Computed values

GGA-PBEsol run on orthorhombic AuCu₂Cl₃ (#36) finished: volume = 19.5 Å³/atom
GGA-PBE run on WTiO4 (Cmmm) finished: volume = 11.0 Å³/atom
MACE-MPA-0 (machine-learned potential) run on BaCaZr2O6 (P4/mmm) finished: volume = 14.9 Å³/atom
rigid-ion Morse (force field) run on orthorhombic Ba₃Ti₂ZrO₉ (#38) (remark: doubtful) finished: volume = 13.5 Å³/atom
GGA-PBE run on L12 MnPt₃ finished: volume = 15.1 Å³/atom; vs experiment: volume 14.83 Å³/atom (diffraction)
SevenNet-l3i5 (machine-learned potential) run on MoCoNiSi6 (I4mm) finished: volume = 14.0 Å³/atom
DFT-LDA run on tetragonal Cu₂InAlSe₄ (#82) finished: volume = 22.1 Å³/atom
GGA-PBEsol run on trigonal ZnGeNAs (#156) finished: volume = 16.8 Å³/atom
DFT-LDA run on In2AlSb3 (P3m1) finished: volume = 32.0 Å³/atom
r²SCAN run on rhombohedral LuIn₂AlO₆ (#146) finished: volume = 11.7 Å³/atom
DFT-LDA run on HfMoTiO6 (P3m1) finished: volume = 9.6 Å³/atom
GGA-PBE run on D023 MnPd3 (I4/mmm), spins alternating (110) planes finished: volume = 15.1 Å³/atom; vs experiment: MnPd3 (I4/mmm): volume 14.83 Å³/atom (diffraction)